compound  space group  experiment  functional  remark  mean atomic volume [A^3/atom]
delta-TaN  -  TaN (P6/mmm): volume = 11.28 Å³/atom (diffraction)  r2SCAN-L  -  10.8
Cs2In2(Te4O10)(TeO3)2  P-1  volume = 17.95 Å³/atom (298 K, diffraction)  rVV10  -  18.3
monazite-type SrSeO4  -  volume = 14.52 Å³/atom (diffraction)  PBE+D3  -  14.7
IrZr  No. 221  volume = 18.26 Å³/atom (diffraction)  PET-OMATPES (a learned potential that was trained on r2SCAN), at its own relaxed structure and not DFT's  -  17.9
AsI3  R-3  volume = 40.19 Å³/atom (diffraction)  GGA-PBE  it relaxed far from the starting structure  43.7
alpha-CoI2  P-3m1  -  BLYP  it relaxed far from the starting structure  56.6
Ni2ZrAl  Fm-3m  -  revPBE+D3  -  13.7
LiSrAlF6  P-31c  -  r2SCANh  -  12.6
PtLa  No. 63  -  AM05  -  24.3
RhCeAs  No. 62  volume = 19.92 Å³/atom (diffraction)  optB88-vdW  -  20.3
YCrO4  I41/amd  volume = 13.17 Å³/atom (diffraction)  GGA-PBE  -  13.4
Sr2CaWO6  P21/c  volume = 13.84 Å³/atom (293 K, diffraction)  HSE  -  13.8
m-ZrO2  -  volume = 11.88 Å³/atom (diffraction)  rVV10  -  12.2
monoclinic Ga2Se3  -  volume = 24.56 Å³/atom (diffraction)  SCAN  -  25.1
tetragonal Mn2Sb  -  volume = 18.17 Å³/atom (diffraction)  rVV10  -  16.6
KTiO(AsO4)  Pna21  volume = 14.43 Å³/atom (293 K, diffraction)  PBE0  -  14.6